crystal; space group; case; method; remark; result; experiment
Ca2 H1 N1; P-3m1; -; r²SCAN+D3(BJ); -; theoretical energy band gap 1.95 eV; -
Al6P3As2Sb; Pmm2; -; DFT-r2SCAN; -; E_f -0.59 eV/atom; -
Sc1 Ti1 W4; F-43m; -; DFT-PBEsol; -; average volume per atom 17.4 Å3/atom; -
Al3 Cu1 Ni1 Ru1; P4mm; -; optB88-vdW; -; density of states N(E) averaged over approximately EF ± 0.2 eV 0.384 states/eV per atom; -
Cr1 Ni4; I4/m; -; DFT-PBEsol; -; E_f -0.03 eV/atom; -
Cu1 P1 S4; P-1; -; rVV10; -; "harmonic mean of the directional hole effective masses 1.516 m_0; arithmetic mean of the Voigt and Reuss shear moduli 6.79 GPa; aggregate Young's modulus Y (VRH) 18.23 GPa; Hill-averaged Poisson ratio 0.342"; -
Br4 Rb1 S1 Ta1; C2; -; DD-r²SCANH; -; theoretical smallest direct gap 4.106 eV; -
Ag1 Cu1 Ga3 La1; P-6m2; -; PET-MAD-S 1.6 (machine-learned potential); -; minimum optical phonon frequency ω_min at the Γ point (imaginary modes negative) 64.35 cm⁻¹; -
Be1 Ge2 N4 Zn1; I-4; -; BEEF-vdW; without LO-TO splitting; maximum zone-center phonon frequency (no LO-TO splitting) 720 cm⁻¹; -
Al1 Ge1 Mo1; P3_212; lattice fixed to that of MoSiGe; MACE-MPA-0 (machine-learned potential); without LO-TO splitting; maximum zone-center phonon frequency (no LO-TO splitting) 345 cm⁻¹; -
BaSrSn2N4; I-4; -; PBEsol+D3(BJ)-ATM; doubtful: the cell and its end members may not have kept one structure; ΔE_mix vs. I-42d BaSnN2 and I-42d SrSnN2 10.71 meV per atom; -
As4 Ga1 In3; P2/m; at 6 GPa; DFT-HSE06; -; theoretical energy band gap 0.00 eV; In0.75Ga0.25As (alloy, F-43m) at ambient pressure: band gap = 0.57 eV (12 K, band-to-band photoluminescence peak)
cubic diamond (C); -; [111] axis strained by +2.4%, remaining dimensions unchanged; MS0; -; "energy relative to the unstrained structure 11.91 meV per atom; uniaxial stress (+ tensile, − compressive) 28.33 GPa"; -
rutile GeO2; P42/mnm; +1.5% shear strain between [001] and [100]; DFT-PBEsol; -; theoretical energy band gap 1.57 eV; unstrained GeO2 (rutile, P42/mnm): band gap = 4.68 eV (10 K, optical absorption)
1T-SiTe2; -; [11-20] axis strained by +2%, remaining dimensions unchanged; BEEF-vdW; without LO-TO splitting; maximum zone-center phonon frequency (no LO-TO splitting) 297 cm⁻¹; -
As3 Cd1 Ge1 In2 Sb1; Cm; uniaxial [010] strain of +0.75%; DFT-PBEsol; "doubtful: differences from other cells or methods may come from unequal k-meshes, smearings or other settings; without LO-TO splitting"; maximum zone-center phonon frequency (no LO-TO splitting) 248 cm⁻¹; -